Computed values

| compound | space group | case | expt. | functional | remark | result |
|---|---|---|---|---|---|---|
| W2MoSi6 | C222 | - | - | HSEsol | - | theoretical direct gap E_g,dir 0.977 eV |
| MgInAlO4(11-20) surface | R3m | 6.6 Å thick film | - | GGA-PBE | - | average distance from each atom to its closest neighbor 1.920 Å; separation of the film's two opposite outermost atomic planes 5.282 Å; shortest nearest-neighbor distance 1.784 Å |
| SiO2 | - | (110) film, about 11 Å thick, with S for the outermost O | - | GGA-PBE | - | EA 3.4 eV |
| CdI2-type PtSe2 | - | two-dimensional (2D) nanosheet, 1 monolayer | - | PBE+D3(BJ) | - | average distance from each atom to its closest neighbor 2.517 Å; out-of-plane distance between the outermost atoms 2.650 Å; lattice parameter a 3.707 Å |
| delta-GaSe | P63mc | - | GaSe (P63mc): band gap 3.5 eV (film, 1 layer, 77 K, scanning tunnelling spectroscopy) | r²SCAN+D3(BJ) | - | theoretical direct gap E_g,dir 1.427 eV |
| ScGaO3 | R3c | - | - | GGA-PBEsol | - | D_calc 5.088 g/cm³; average distance from each atom to its closest neighbor 1.960 Å; lattice parameter a 5.173 Å; unit cell dimension c 13.75 Å; average nearest-neighbor distance around Ga (CN = 6) 2.022 Å |
| SnGeSi6O16 | Fmmm | - | - | PBE+D3(BJ) | - | electron effective mass 0.37 mₑ |
| ZnSiP2(11-20) surface | P3m1 | 5.7 Å thick film | - | GGA-PBE | - | surface energy σ 0.5 J/m2 |
| ordered PbHf0.5Ti0.5O3 | I4mm | Sb-on-Pb substitution, 1-in-8 replacement | - | r2SCAN meta-GGA | - | lattice parameter a 5.713 Å; unit cell dimension c 8.246 Å; avg. dopant–NN distance (8 neighbors) 2.601 Å; volumetric strain based on volume per atom 0.577 % |
| GeSe2O6 | P2_1/c | - | band gap 5.27 eV (powder, optical diffuse reflectance) | HSE06@PBE | - | theoretical direct gap E_g,dir 5.746 eV |
| ordered Si0.5Ge0.5 | Imm2 | - | - | PET-MAD-S 1.6 (machine-learned potential) | - | mean atomic volume 21 Å³/atom |
| NbWS4 | Pm | - | - | DFT-LDA | - | density of states N(E) averaged over approximately E_F ± 0.2 eV 0.447 states/eV per atom |
| Fe2AsI | P4mm | two-dimensional (2D) nanosheet, 1 monolayer | - | PBE+rVV10L | doubtful: it includes the strain energy of another functional's geometry | ΔH_f 0.1 eV/atom |
| rutile VO2 | P42/mnm | (001) surface, 7.0 Å film | - | GGA-PBEsol | - | density of states N(E) averaged over approximately E_F ± 0.2 eV 0.472 states/eV per atom; degree of spin polarisation around E_F 81.02 %; largest on-site spin moment 0.679 Bohr magnetons |
| theta-Al2O3(100) surface | - | 5.8 Å thick film | Al2O3 (amorphous): electron affinity 3 eV | HSE06 hybrid DFT | - | EA 2.4 eV |
| α-TiCl3 | - | two-dimensional (2D) nanosheet, 2L | - | PBE+D3(BJ) | - | workfunction 5.2 eV |
| 2H-GaSb(11-20) surface | - | 8.5 Å thick film | - | PBE+D3 | doubtful: it includes the strain energy of another functional's geometry | surface energy σ 0.5 J/m2 |
| Hf2GeN2O3 | Cmc21 | - | - | GGA-PBEsol | - | ΔH_f -2.1 eV/atom |
| ordered Sn0.5Si0.5O2(100) surface | Pmn2_1 | 4.4 Å thick film | - | GGA-PBEsol | - | average distance from each atom to its closest neighbor 1.738 Å; separation of the film's two opposite outermost atomic planes 4.623 Å; shortest nearest-neighbor distance 1.550 Å |
| BiSbTe3 | R3m | - | - | PET-OMat-S (machine-learned potential) | doubtful: it includes the strain energy of another functional's geometry | ΔH_f -0.2 eV/atom |
| ZrAsPS6 | Pm | - | - | HSE06@PBE | - | theoretical band gap 2.2 eV |
| rock-salt RbBr | Fm-3m | (110) surface, 9.9 Å film | - | DFT-LDA | doubtful: it includes the strain energy of another functional's geometry | surface energy σ 0.3 J/m2 |
| SrWO4 | C2/c | - | - | PBE0@PBE | - | theoretical widest gap in the density of states around E_F 6.962 eV; theoretical E_gap (HOMO-LUMO) 6.962 eV |
| GeCSn14 | F-43m | - | - | PET-MAD-S 1.6 (machine-learned potential) | - | shear modulus (VRH average) 19.58 GPa; VRH Young's modulus 51.20 GPa; highest Γ-point phonon frequency of the simulation cell 412.3 1/cm; enthalpy of mixing ΔH_mix from the P-43m end members GeSn7 and CSn7 15.61 meV per atom; ν (Hill average) 0.307; Vickers hardness (empirical model) 2.956 GPa |
| CeCu2Ge2(100) surface | I4/mmm | 4.2 Å thick film | - | GGA-PBEsol | - | density of states N(E) averaged over approximately E_F ± 0.2 eV 1.864 states/eV per atom; degree of spin polarisation around E_F 79.94 %; largest on-site spin moment 0.798 Bohr magnetons |
| AlAs | - | thin film exposing the (110) face, thickness ≈ 14 Å | - | PBE+D3(BJ) | - | ionization potential (IP) 5.3 eV |
| Zn2SiO4(010) surface | Pbam | 9.4 Å thick film | - | GGA-PBEsol | - | ionization potential (IP) 5.7 eV |
| InBP2 | R3m | - | - | RPBE | doubtful: the gap is so narrow that the bands may be crossed or inverted | theoretical direct gap E_g,dir 0.209 eV |
| C | - | B substituting for C in a sheet, 1 in 54 | - | GGA-PBE | - | lattice parameter a 2.473 Å; out-of-plane distance between the outermost atoms 0.000 Å; avg. dopant–NN distance (3 neighbors) 1.489 Å; relative change in area per atom 0.560 % |
| NaCd2Ga | F-43m | - | - | GGA-PBE | - | mean atomic volume 22 Å³/atom |
| HfSnGe2O8 | Cmm2 | neutral H in an interstitial position, 24-atom host supercell | - | r2SCAN meta-GGA | - | maximum host-atom displacement Δr_max 0.307 Å |
| KH3F4 | R-3c | neutral K-site vacancy, 32-atom host supercell | - | GGA-PBE | - | mean radial shift ⟨Δr⟩ of the defect's first neighbours (negative if inward) 0.156 Å; maximum host-atom displacement Δr_max 0.442 Å |